## NaBi in P4/mmm
PBE results
N(E) within ~0.2 eV of E$_{F}$: 0.401 states/eV per atom
G$_{VRH}$: 15.04 GPa
modulus of elasticity (Hill average): 38.48 GPa
C11: 72.21 GPa
C12: 10.17 GPa
C13: 13.19 GPa

## Mn2CoCuGe2 in P-6m2
PBE results
N(E) within ~0.2 eV of E$_{F}$: 0.691 states/eV per atom
spin polarization around the Fermi energy: -15.51 %
largest single-site spin moment (m$_{max}$): 2.614 Bohr magnetons

## InSbSeTe$_{2}$, isolated sheet
PBEsol results
remark: doubtful
conduction band minimum below the vacuum level: 4.87 eV

## ZnAuP$_{3}$ in C2/m, uniaxial strain ∥ [100]: +3%
PBE results
N(E) within ~0.2 eV of E$_{F}$: 0.217 states/eV per atom

## AlGaO$_{3}$ in R3, biaxially strained by +2.25% in the (0001) plane, cell otherwise fixed
PBE results
average nearest-neighbor distance: 1.930 angstrom
minimum distance from O to its nearest neighbors: 1.899 angstrom
longest O bond length in the first coordination shell: 2.227 angstrom

## GaCaGeH in P3m1, (0001) in-plane biaxial strain of +2%
LDA results
remark: without LO-TO splitting
ω$_{max}$(Γ): 1232 cm^-1

## ordered Sc$_{0.5}$Ga$_{0.5}$N in P4/mmm
PBE results
bulk modulus K: 191 GPa

## TiZrN in Cmmm, uniaxial strain ∥ [010]: -2%
PBE results
mean atomic volume: 14.1 Å^3/atom

## Si$_{2}$GeO$_{6}$ in C2, uniaxial ε_[010] = +1%, ε$_{⊥}$ = 0
HSE06@PBE results
calculated E$_{g}$: 6.57 eV

## pseudobrookite-type Ti$_{2}$MgO$_{5}$
PBE results
remark: doubtful
harmonic mean of the directional hole effective masses: 1.123 mₑ

## Mn2IrSi2 in Pnnm
PBE results
net magnetization: 1.06 μB per atom

## rock-salt HfN in Fm-3m
r2SCAN results
remark: without LO-TO splitting
ω$_{max}$(Γ): 500 cm^-1

## Co$_{3}$Mn$_{5}$ in Im-3m
PBEsol results
remark: doubtful
N(E) within ~0.2 eV of E$_{F}$: 0.765 states/eV per atom
spin polarization around the Fermi energy: 59.88 %
largest single-site spin moment (m$_{max}$): 2.706 Bohr magnetons

## ZnGeN2 in R3m
PBEsol results
a: 3.186 angstrom
length of lattice vector c: 15.76 angstrom
volumetric mass density: 5.968 g cm⁻³
average nearest-neighbor distance: 1.880 angstrom

## Sc$_{2}$ZnSe$_{4}$ in I-42m, lattice fixed to that of ZnIn$_{2}$Se$_{4}$
PBE results
calculated E$_{g}$: 2.00 eV
measured: unstrained Sc2ZnSe4 (Fd-3m): band gap = 1.33 eV (powder, band-to-band photoluminescence peak)

## rock-salt CsBr in Fm-3m, at 1 GPa
PET-OMat-S (machine-learned potential) results
mean atomic volume: 46.7 Å^3/atom

## Ge2SiC in P-6m2
LDA results
mean atomic volume: 19.2 Å^3/atom

## Al$_{6}$N$_{5}$P in P3m1
PET-OMat-S (machine-learned potential) results
G$_{VRH}$: 90.35 GPa
modulus of elasticity (Hill average): 226.6 GPa
C11: 263.8 GPa
C12: 81.80 GPa
C13: 96.11 GPa
C33: 311.4 GPa

## AlBiLa$_{2}$O$_{6}$ in C2/m
PBE results
electron effective mass m*: 1.19 mₑ

## NiFe$_{3}$B$_{4}$ in Pm
PET-OMat-S (machine-learned potential) results
softest optical mode frequency at q = 0 (negative if unstable): 193.3 cm^-1

## ordered Ta$_{0.5}$Nb$_{0.5}$C in Imm2
SevenNet-0 (machine-learned potential) results
bulk modulus K: 260 GPa

## SnMgAs$_{2}$ in R3m, uniaxial strain ∥ [11-20]: -1.5%
PBE results
mean atomic volume: 29.1 Å^3/atom

## Sn2SiGeO8 in Pmmm
PBEsol+D3 results
remark: doubtful: it includes the strain energy of another functional's geometry
energy relative to the ordered Imm2 structure: 17.49 meV/atom

## ordered InP$_{0.75}$As$_{0.25}$ in Amm2
MACE-MPA-0+D3(BJ) (machine-learned potential) results
mean atomic volume: 26.6 Å^3/atom